Calculated properties

AlFeO3 (R3c); GAM (remark: not the ground state); heat of formation: -1.7 eV/atom
CoPt2Cu2 (P-3m1); AM05; density of states N(E) averaged over approximately E_F ± 0.2 eV: 0.803 states/eV per atom; spin polarisation in the vicinity of the Fermi level: -54.05 %; highest spin magnetic moment among all atomic sites: 1.810 μB
NdAuAl (P-62m); v2-sregTM; total magnetic moment per atom: 1.1 μB per atom
CaCuO2 (Cmmm), at 12 GPa; MACE-MPA-0 (machine-learned potential); average volume per atom: 11 A^3/atom
In4AlPSb4 (Imm2); r2SCAN (remark: doubtful: the gap is so narrow that the bands may be crossed or inverted); computed min. direct gap: 0.174 eV
LiCuAg3Zn4 (Imm2), +1% biaxial strain in the (010) plane; HSE06; average volume per atom: 15 A^3/atom
V3HfSSe7 (Cm); rVV10; total magnetic moment per atom: 0.3 μB per atom
silver indium telluride (P-4m2); MACE-MPA-0 (machine-learned potential); average volume per atom: 35 A^3/atom; vs experiment: AgInTe2 (I-42d): volume = 33.02 Å³/atom (diffraction)
C3H20N4O10 (Fmm2), at 4 GPa; r2SCAN+D3(BJ)-ATM; electron effective mass: 0.64 m_0
Li4Sr4As3P (Pm), at 3 GPa; HSE06; computed min. direct gap: 1.643 eV; m_h* (harmonic average over directions): 0.327 m_0
AuAg2Sn4 (C2/m), +1.5% biaxial strain in the (001) plane; HSE12s; computed energy gap: 0.0 eV
AgGaTe2 (I-42d), at 0.5 GPa; MS0; average volume per atom: 30 A^3/atom; vs experiment: AgGaTe2 (I-42d) at ambient pressure: volume = 29.51 Å³/atom (diffraction)
Al2SSe2 (P-3m1); rev-vdW-DF2; electron effective mass: 0.31 m_0
MnFePt4Ga2 (P4/mmm); r2SCAN; density of states N(E) averaged over approximately E_F ± 0.2 eV: 0.409 states/eV per atom; spin polarisation in the vicinity of the Fermi level: -50.79 %; highest spin magnetic moment among all atomic sites: 4.036 μB; orbital moment of the most magnetic element: 0.041 μB
C12H24N2S2 (P-1); HSE06+D3; computed min. direct gap: 3.188 eV
CdTiCl6 (R-3); r2SCAN; electron effective mass: 1.49 m_0
magnetite (iron(II,III) oxide), +4.5% shear strain between [110] and [001]; PBEsol; total magnetic moment per atom: 0.6 μB per atom; vs experiment: unstrained Fe3O4 (inverse spinel, Fd-3m): saturation moment per atom = 0.581 μB (extrapolated to 0 K from magnetization above 120 K)
Zr8SiC3 (R-3m); PBEsol; density of states N(E) averaged over approximately E_F ± 0.4 eV: 0.559 states/eV per atom
Sn2Se (P63/mmc); HSE06; heat of formation: 0.0 eV/atom
PdNi8CuSn2 (P3m1); r2SCAN; average volume per atom: 12 A^3/atom
HfRu3N4 (C2/m); r2SCAN; mean distance d_avg of the 6 nearest atoms from the Ru site: 2.183 Å
Ru8Si (I4/mmm); PBEsol; average volume per atom: 13 A^3/atom
C18H10F3NO6S4 (P-1), at 3 GPa; optPBE-vdW (remark: doubtful); m_h* (harmonic average over directions): 2.524 m_0
Li2RaSiSe4 (I-42m); PET-MAD-S 1.6 (machine-learned potential); arithmetic mean of the Voigt and Reuss shear moduli: 16.25 GPa; aggregate Young's modulus Y (VRH): 43.09 GPa; C11: 59.65 GPa; C12: 31.85 GPa; C13: 32.95 GPa; C33: 56.98 GPa
TaAl8 (I4/mmm); EAM (force field); average volume per atom: 16 A^3/atom
cesium nickel fluoride (Pm-3m); PBEsol; highest spin magnetic moment among all atomic sites: 1.580 μB; vs experiment: CsNiF3 (P63/mmc): ordered moment = 2.26 μB (for Ni, neutron diffraction)
Cd4Sn2STe5 (P3m1); PBEsol; density ρ: 6.984 g/cm3; mean NN distance: 2.957 Å; cell length a: 4.246 Å; c: 20.67 Å; mean distance d_avg of the 6 nearest atoms from the Cd site: 2.977 Å
Ba4Cu2S5O (C2/m); PBEsol+DMFT; computed energy gap: 0.8 eV
SnGe4C (P3m1); PBEsol; computed energy gap: 0.0 eV
Ti2Mo2CN (Imm2), -3% biaxial strain in the (100) plane; r2SCAN; longest center-to-vertex distance in the Ti coordination polyhedron: 2.152 Å; out-of-plane strain ε_⊥ for the (100) orientation: 2.959 %
LaTiNbO6 (P-31c); PBEsol (remark: doubtful); m_h* (harmonic average over directions): 0.929 m_0
Zr5Si4 (R-3m); MACE-MPA-0 (machine-learned potential); heat of formation: -0.6 eV/atom; vs experiment: Zr5Si4 (P41212): formation enthalpy = -195.3 kcal/mol (298 K)